compound & space group & system & theory & remark & result & measured \\
\hline
In2MnSnTe4 & I-42m & -0.8% biaxial strain in the (001) plane & DFT-LDA & - & magnetic moment 0.0 Bohr magnetons per atom & - \\
WTcO6 & P4/mmm & on the lattice of ReTcO6 & GGA-PBEsol & - & average distance from each atom to its closest neighbor 1.858 Å; W-site bond length averaged over the 6 nearest neighbours 1.888 Å & - \\
monoclinic HfTi3N4 & C2/m & -1% biaxial strain in the (100) plane & GGA-PBE & - & density of states within about 0.2 eV of the Fermi energy 0.415 states/eV per atom; strain energy 3.271 meV atom⁻¹; direction-averaged in-plane stress σip (positive for tension) -5.142 GPa & - \\
hexagonal MgSn3 & P63/mmc & - & GGA-PBEsol & - & wavenumber of the lowest-lying optical phonon at the Brillouin zone centre (negative if imaginary) 28.26 cm⁻¹ & - \\
K2NiF4-type dibarium stannate & - & +3% biaxial strain in the (001) plane, other dimensions held & GGA-PBEsol & without LO-TO splitting & top zone-centre optical mode 508 cm⁻¹ & - \\
monoclinic Ga2AlPAs2 & Cm & -1% biaxial strain in the (001) plane & GGA-PBEsol & - & directionally averaged hole effective mass (harmonic mean) 0.181 m_0; strain energy 2.048 meV atom⁻¹; direction-averaged in-plane stress σip (positive for tension) -1.432 GPa & - \\
Si & Ia-3 & at 1.5 GPa & WC & - & volume per atom 18 Å³/atom & Si (Ia-3) at ambient pressure: volume 18.26 Å³/atom (diffraction) \\
monoclinic titanium orthosilicate (TiSiO4) & P21/c & - & r²SCAN & - & density 4.288 g/cm³; average distance from each atom to its closest neighbor 1.796 Å; unit cell dimension a 5.209 Å; unit cell dimension b 4.388 Å; unit-cell edge length c 5.161 Å; β (conventional cell) 113.2 degrees & - \\
monoclinic CoPd3GeSi3 & Pm & +2% biaxial strain in the (001) plane & GGA-PBEsol & - & longest Ge–neighbour distance in the first coordination sphere 2.560 Å; perpendicular strain ε⊥ along the (001) normal -2.057 % & - \\
germanium (Ge) & - & - & BLYP & - & density of states within about 0.2 eV of the Fermi energy 0.056 states/eV per atom & - \\
C54 niobium disilicide & Fddd & - & CHGNet 0.3.0 (machine-learned potential) & without LO-TO splitting & top zone-centre optical mode 283 cm⁻¹ & - \\
B-type scandium sesquioxide & - & +4.5% uniaxial strain along [001], other dimensions held & GGA-PBEsol & - & average distance from each atom to its closest neighbor 2.078 Å; smallest first-neighbour distance of oxygen 2.049 Å; longest O–neighbour distance in the first coordination sphere 2.599 Å & - \\
rhombohedral HfSnSe4 & R-3m & - & GGA-PBE & - & density 6.734 g/cm³; average distance from each atom to its closest neighbor 2.799 Å; unit cell dimension a 4.625 Å; unit-cell edge length c 24.48 Å; Se-site bond length averaged over the 10 nearest neighbours 3.240 Å & - \\
SrCaC2O6 & Pmc21 & - & r2SCAN+D4 & - & directionally averaged hole effective mass (harmonic mean) 3.969 m_0 & - \\
tetragonal Sn5C3Ge2 & I-4m2 & at 3 GPa & DFT-LDA & - & volume per atom 20 Å³/atom & - \\
monoclinic Rb4P3Br3 & Cm & - & GGA-PBE & - & mean first-shell distance at the Rb site 3.537 Å & - \\
orthorhombic sodium ferrate(V) (Na3FeO4) & Pmn21 & +1.6% biaxial strain in the (001) plane & HSE03 & - & magnetic moment 0.4 Bohr magnetons per atom & - \\
Nb2SeTe3 & - & 2D sheet, +1.6% uniaxial strain along a shortest lattice vector, other dimensions held & DFT-LDA & - & density of states within about 0.2 eV of the Fermi energy 0.886 states/eV per atom & - \\
monoclinic InAlGa3Sb5 & Pm & +1% uniaxial strain along [001] & CHGNet 0.3.0 (machine-learned potential) & - & volume per atom 31 Å³/atom & - \\
orthorhombic GeBi2SeTe3 & Imm2 & - & DFT-LDA & - & heat of formation -0.1 eV/atom & - \\
orthorhombic CsV3NbO9 & Pmn21 & - & r²SCAN & - & magnetic moment 0.2 Bohr magnetons per atom & - \\
indium monophosphide (InP) & - & - & HSE03 & - & calculated band-gap energy 1.3 eV & band gap 1.35 eV (300 K) \\
cubic Ba2TiSnO6 & Fm-3m & - & GGA-PBEsol & - & modulus of rigidity (Hill average) 103.5 GPa; VRH Young's modulus 256.5 GPa; c11 293.0 GPa; c12 99.71 GPa; c44 108.3 GPa & - \\
monoclinic Pb3CdSe4 & C2/m & +3% biaxial strain in the (100) plane, other dimensions held & GFN1-xTB (tight binding) & - & strain energy 20.59 meV atom⁻¹; direction-averaged in-plane stress σip (positive for tension) 3.909 GPa & - \\